Computed values

crystal; symmetry; case; theory; result; lab value
Ho2Si2O7; #14; temperature: 300; Boltzmann equation in PET-OMat, on a structure that the potential relaxed and DFT didn't; "relative coherence contribution to the lattice thermal conductivity at 300 K (BTE, machine-learned potential) 17 %; MLIP-BTE ratio of four-phonon to total scattering for heat-conducting modes at T = 300 K 2 %; MLIP-BTE mean free path Λ_50 at 50% thermal conductivity accumulation at 300 K 20.1 nm"; -
Sr3Ge2O4Te3; #160; -; r²SCAN+rVV10; mean atomic volume 23.0 Å3/atom; -
KFeSe2; C2/c; -; r²SCAN; "highest magnetic moment on any atom 3.33 Bohr magnetons; μ_0M 0.00 T; energy of the lowest non-ferromagnetic order relative to the ferromagnetic state -511 meV per magnetic atom"; ordered moment 3 μB (for Fe, give or take 0.2)
SbTeI; #62; -; rev-vdW-DF2; mean atomic volume 35.4 Å3/atom; SbTeI (C2/m): volume 34.63 Å³/atom (diffraction)